Computed values

HSE06@PBE run on ordered Ga0.5Al0.5N (space group No. 26), B(Ga), 1 in every 8 substituted finished: calculated widest gap in the density of states around EF = 4.308 eV, calculated ε(lowest unoccupied) − ε(highest occupied) = 4.308 eV
r²SCAN run on ordered Hf0.25Zr0.25Ti0.5O2 (space group No. 3), neutral v(O) (site 2 of 4), 24-atom simulation cell finished: calculated widest gap in the density of states around EF = 2.823 eV, calculated ε(lowest unoccupied) − ε(highest occupied) = 0.539 eV
HSE06@PBE run on BLaN2 (space group No. 2), neutral v(B) (site 1 of 3), 24-atom simulation cell finished: calculated widest gap in the density of states around EF = 1.604 eV, calculated ε(lowest unoccupied) − ε(highest occupied) = 0.569 eV, net spin magnetization integrated over the cell = 1 Bohr magnetons, highest spin magnetic moment among all atomic sites = 0.117 Bohr magnetons
r2SCAN+rVV10 run on SeTeW (space group No. 187), -0.5% biaxial strain in the (0001) plane finished: calculated widest gap in the density of states around EF = 0.743 eV, calculated ε(lowest unoccupied) − ε(highest occupied) = 0.743 eV
PBE0@PBE run on A-type O3Y2, neutral v(O) (4-fold site), +1% biaxial strain in the (0001) plane, 30-atom supercell finished: calculated widest gap in the density of states around EF = 3.638 eV, calculated ε(lowest unoccupied) − ε(highest occupied) = 2.566 eV; vs measured: undoped O3Y2 (Ia-3): band gap = 5.6 eV (approximate)
PBEsol run on O5PSb (space group No. 15) finished: calculated widest gap in the density of states around EF = 3.087 eV, calculated ε(lowest unoccupied) − ε(highest occupied) = 3.087 eV
HSE06 run on Mg2N2Sr (space group No. 164) finished: calculated widest gap in the density of states around EF = 2.760 eV, calculated ε(lowest unoccupied) − ε(highest occupied) = 2.760 eV
HSE03 run on MnPS3, sheet finished: calculated widest gap in the density of states around EF = 1.733 eV, calculated ε(lowest unoccupied) − ε(highest occupied) = 1.733 eV, highest spin magnetic moment among all atomic sites = 4.493 Bohr magnetons
PBEsol run on rhombohedral Al4C3, As(C) (5-fold site), biaxial ε∥ = +1.5% on (0001), doping level 1/12 finished: calculated widest gap in the density of states around EF = 0.719 eV, calculated ε(lowest unoccupied) − ε(highest occupied) = 0.000 eV; vs measured: undoped Al4C3 (R-3m): band gap = 2.3 eV (single crystal, optical absorption)
PBEsol run on 3C-SiC (space group F-43m), N substituting for C, 1 in 16 finished: calculated widest gap in the density of states around EF = 1.081 eV, calculated ε(lowest unoccupied) − ε(highest occupied) = 0.000 eV; vs measured: undoped SiC (3C, F-43m): band gap = 2.36 eV (approximate)
PBE+D3(BJ) run on Bi3SbSe2Te4 (space group No. 8), Mn(Bi) (site 3 of 3), 1 in every 9 substituted finished: calculated widest gap in the density of states around EF = 0.366 eV, calculated ε(lowest unoccupied) − ε(highest occupied) = 0.000 eV
PBE+rVV10L run on alpha-GeTe, I(Te), 1 in every 16 substituted finished: calculated widest gap in the density of states around EF = 0.357 eV, calculated ε(lowest unoccupied) − ε(highest occupied) = 0.000 eV; vs measured: undoped GeTe (R3m): optical gap = 0.8 eV (crystalline, approximate absorption edge, probably Burstein-shifted above the true gap)
PBEsol run on La2O3 (space group No. 12), N(O) (12-fold site), biaxial ε∥ = -4.5% on (11-20), doping level 1/15 finished: calculated widest gap in the density of states around EF = 2.206 eV, calculated ε(lowest unoccupied) − ε(highest occupied) = 0.183 eV; vs measured: undoped La2O3 (P-3m1): band gap = 5.34 eV (optical spectra)
mBJ run on ordered Hf0.75Zr0.25O2 (space group No. 25), In(Hf) (site 2 of 2), 1 in every 6 substituted finished: calculated widest gap in the density of states around EF = 4.975 eV, calculated ε(lowest unoccupied) − ε(highest occupied) = 0.028 eV
HSE06 run on ordered W0.5Mo0.5O3 (space group No. 99), neutral v(O) (next to 1 W), 32-atom simulation cell (remark: doubtful: the moment doesn't fit the electron count, so bands are partly filled on this k-mesh) finished: calculated widest gap in the density of states around EF = 0.855 eV, calculated ε(lowest unoccupied) − ε(highest occupied) = 0.000 eV, net spin magnetization integrated over the cell = 1.496 Bohr magnetons, highest spin magnetic moment among all atomic sites = 0.230 Bohr magnetons
GFN1-xTB (tight binding) run on ordered W0.5Mo0.5SSe, free-standing 2D crystal finished: calculated widest gap in the density of states around EF = 1.680 eV, calculated ε(lowest unoccupied) − ε(highest occupied) = 1.680 eV
HSE06@PBE run on ordered Mg0.25Zn0.75S0.5Se0.5 (space group No. 156), neutral Zn(Mg), 32-atom simulation cell finished: calculated widest gap in the density of states around EF = 2.526 eV, calculated ε(lowest unoccupied) − ε(highest occupied) = 2.526 eV
HSE06@PBE run on rutile-type O2Si, neutral O(i), 24-atom simulation cell finished: calculated widest gap in the density of states around EF = 7.198 eV, calculated ε(lowest unoccupied) − ε(highest occupied) = 7.198 eV; vs measured: undoped O2Si (P42/mnm): optical gap = 8.75 eV (single crystal, 290 K, optical absorption threshold)
PBE+D3(BJ) run on F4Pb (space group No. 139) finished: calculated widest gap in the density of states around EF = 1.975 eV, calculated ε(lowest unoccupied) − ε(highest occupied) = 1.975 eV
PBEsol run on ordered Mg0.5Zn0.5O (space group No. 3), Ga(Zn) (site 3 of 4), 25% Ga substitution finished: calculated widest gap in the density of states around EF = 1.310 eV, calculated ε(lowest unoccupied) − ε(highest occupied) = 0.000 eV; vs measured: Mg0.5Zn0.5O (alloy): band gap = 4.5 eV (film, metastable solid solution)
HSE06 run on GeN2Zn (space group No. 166), neutral v(Zn), 28-atom simulation cell finished: calculated widest gap in the density of states around EF = 2.052 eV, calculated ε(lowest unoccupied) − ε(highest occupied) = 0.000 eV, net spin magnetization integrated over the cell = 1.996 Bohr magnetons, highest spin magnetic moment among all atomic sites = 0.123 Bohr magnetons; vs measured: undoped GeN2Zn (Pna21): band gap = 3.2 eV
r2SCANh run on Si2GeN4 (space group Imma), neutral Si vacancy (6-fold site), 28-atom cell finished: calculated widest gap in the density of states around EF = 2.778 eV, calculated ε(lowest unoccupied) − ε(highest occupied) = 2.778 eV
r²SCAN run on ordered W0.5Mo0.5S2, free-standing 2D crystal finished: calculated widest gap in the density of states around EF = 1.950 eV, calculated ε(lowest unoccupied) − ε(highest occupied) = 1.950 eV
r2SCAN+D3(BJ) run on AlAs4Ga5P2 (space group No. 6), neutral P(As) (site 3 of 4), 24-atom simulation cell finished: calculated widest gap in the density of states around EF = 1.475 eV, calculated ε(lowest unoccupied) − ε(highest occupied) = 1.475 eV
rev-vdW-DF2 run on PbSSeSn (space group No. 160), N(S), 14.3% N substitution finished: calculated widest gap in the density of states around EF = 0.270 eV, calculated ε(lowest unoccupied) − ε(highest occupied) = 0.000 eV
PBE run on Al2Ga3InN6 (space group No. 156) finished: calculated widest gap in the density of states around EF = 0.903 eV, calculated ε(lowest unoccupied) − ε(highest occupied) = 0.903 eV
r²SCAN run on ILiO3 (space group No. 143) finished: calculated widest gap in the density of states around EF = 4.192 eV, calculated ε(lowest unoccupied) − ε(highest occupied) = 4.192 eV; vs measured: ILiO3 (P63): band gap = 4.0 eV (298 K)
WC run on Ag6Cl8Mg (space group No. 139) finished: calculated widest gap in the density of states around EF = 1.203 eV, calculated ε(lowest unoccupied) − ε(highest occupied) = 1.203 eV
r²SCAN run on Ge9Si5 (space group No. 8), neutral Ge(Si) (site 2 of 5), 42-atom simulation cell (remark: doubtful: the k-points may have missed a band edge, or a crossing of bands) finished: calculated widest gap in the density of states around EF = 0.714 eV, calculated ε(lowest unoccupied) − ε(highest occupied) = 0.714 eV
HSE06@PBE run on α-B (space group No. 166), neutral He(i), 48-atom simulation cell finished: calculated widest gap in the density of states around EF = 2.022 eV, calculated ε(lowest unoccupied) − ε(highest occupied) = 2.022 eV; vs measured: undoped B (phase not stated): band gap = 1.55 eV (298 K)
HSE06@PBE run on H4Mg3O5 (space group No. 164) finished: calculated widest gap in the density of states around EF = 5.845 eV, calculated ε(lowest unoccupied) − ε(highest occupied) = 5.845 eV
HSE06 run on ordered Sc0.6In0.4N (space group No. 12), Ti(Sc) (site 1 of 2), 1 in every 9 substituted finished: calculated widest gap in the density of states around EF = 1.517 eV, calculated ε(lowest unoccupied) − ε(highest occupied) = 0.528 eV, net spin magnetization integrated over the cell = 1 Bohr magnetons, highest spin magnetic moment among all atomic sites = 0.795 Bohr magnetons